We ran an optimally tuned hybrid (PBE-based, with a spin-orbit correction) on Br4In4SnTe (Imm2, no. 44) and found that its calculated optimally tuned hybrid-functional separation between the lowest direct gap and the fundamental gap is 0.23 eV. When In3Pt2 (P-3m1, no. 164) is calculated with DFT-r2SCAN, the ρ_calc is 12.13 g/cm^3, the decomposition energy (negative if stable) is 14 meV/atom, the cohesive energy per atom is 4.31 eV/atom and the electronic DOS g(E_F) is 0.21 per eV per atom. We ran DFT-r2SCAN on CrF6LiV (P-31c, no. 163) and found that its heat of formation is -3.12 eV/atom. We ran DFT-r2SCAN on AsAuRa2 (Fm-3m, no. 225) and found that its atomic volume is 34.4 Å³/atom. When CuInMn2Te4 (I-42m, no. 121) (transition: Néel) is calculated with PBE force theorem, the Curie–Weiss temperature from the magnetic force theorem is -580 K, the magnon bandwidth W (force theorem) is 56 meV and the magnon velocity from the magnetic force theorem is 28.7 km s⁻¹. When AgMn2FeS4 (I-42m) is calculated with DFT-HSE06, the largest atom-resolved magnetic moment is 4.28 Bohr magnetons, the saturation magnetization is 0.34 T and the min(E_non-FM) − E_FM is -213 meV per magnetic atom. We ran r²SCAN+U on KMgCrF6 (R3m) and found that its atomic volume is 13.3 Å³/atom. When cobalt(III) oxide hydroxide (CoO(OH)) (Pmn21, no. 31) (without spin polarization) is calculated with r²SCAN+U, the heat of formation is -1.17 eV/atom. We ran DFT-r2SCAN on AgMgO2 (P42/mmc, no. 131) and found that its ρ_calc is 5.13 g/cm^3, its decomposition energy (negative if stable) is 105 meV/atom and its cohesive energy per atom is 4.02 eV/atom. When Tl8Bi2O7 (P2) is calculated with DFT-r2SCAN, the heat of formation is -0.80 eV/atom. When polar lithium osmate (element: Os) is calculated with DFT-r2SCAN, the osmium quadrupole asymmetry parameter is 0.00. We ran DFT-r2SCAN on zvyagintsevite (PbPd3) and found that its heat of formation is -0.32 eV/atom. Measurements on PbPd3 (Pm-3m) find a formation enthalpy of -118.4 kJ/mol (high-temperature direct synthesis calorimetry). When GeLiNaO3 (Cm, no. 8) is calculated with DFT-r2SCAN, the ρ_calc is 3.29 g/cm^3 and the cohesive energy per atom is 4.48 eV/atom. When sodium acid fluoride (NaHF2) (R-3m, no. 166) is calculated with DFT-PBE, the compression modulus is 31 GPa. We ran r²SCAN+rVV10 on Ba2SbAs (P212121) and found that its net spin moment is 0.00 μB per atom. We ran vdW-DF3-opt2 on defect chalcopyrite ZnGa2S4 (I-4) and found that its ρ_calc is 3.81 g/cm^3 and its decomposition energy (negative if stable) is -32 meV/atom. As measured, it has a density of 3.8 g/cm³ (defect chalcopyrite, structure assignment uncertain).